First-principles data

[r²SCAN] CuCa2Sr (P4mm, No. 99): formation energy = 0.03 eV atom⁻¹
[DFT-LDA] SrSiN2 (I-42d, No. 122): mean atomic volume = 12.6 Å^3/atom [measured: SrSiN2 (P21/c): volume = 13.71 Å³/atom (150 K, diffraction)]
[GGA-PBEsol] chalcopyrite copper aluminum disulfide, +3% biaxial strain in (110), no Poisson relaxation: lowest q = 0 optical phonon frequency ν_opt (minus sign if imaginary) = 80.14 cm^-1
[GGA-PBEsol] Pb5Sn3O12 (P1, No. 1) (remark: doubtful): static dielectric constant κ = 27.2
[LC-ωPBE] ordered HgS0.375Se0.125Te0.5 (P3m1, No. 156), at the lattice parameters of Cd8S3SeTe4: computed band-gap energy = 3.94 eV
[AM05+SOC] Au2Nb (P6/mmm, No. 191): mean atomic volume = 16.6 Å^3/atom [measured: volume = 16.89 Å³/atom (diffraction)]
[HSE] AgLaN (P4/nmm, No. 129): mean atomic volume = 18.8 Å^3/atom
[MACE-MPA-0+D3(BJ) (machine-learned potential)] ordered CdSe0.4Te0.6 (R3m, No. 160): lowest q = 0 optical phonon frequency ν_opt (minus sign if imaginary) = 17.51 cm^-1
[r²SCAN] PdNb3 (Cmmm, No. 65): mean atomic volume = 17.1 Å^3/atom
[SevenNet-l3i5 (machine-learned potential)] LiSr2NS (P4/mmm): Voigt–Reuss–Hill shear modulus = 29.51 GPa, E_VRH = 74.20 GPa, C11 = 106.5 GPa, C12 = 37.61 GPa, C13 = 20.23 GPa, C33 = 93.03 GPa
[r²SCAN] Lu2CrAuC (P4/mmm), at 4 GPa: magnetic moment per atom = 0.49 μB per atom
[HSE] Al5Mg (P-6m2, No. 187): mean atomic volume = 17.3 Å^3/atom
[GGA-PBEsol] SrCaSb4 (P-1), +0.5% biaxial strain in the (001) plane: E_strain = 0.348 meV per atom, mean biaxial stress (tension positive) = 0.425 GPa
[r²SCAN] L10 IrTa, +0.5% axial strain in the [100] direction (remark: without LO-TO splitting): maximum zone-center phonon frequency (no LO-TO splitting) = 176 cm^-1
[optB88-vdW] NbZn (P4/mmm): computed band-gap energy = 0.00 eV
[TPSS] PbHfO3 (lead hafnate) (P21/m, No. 11): formation energy = -2.58 eV atom⁻¹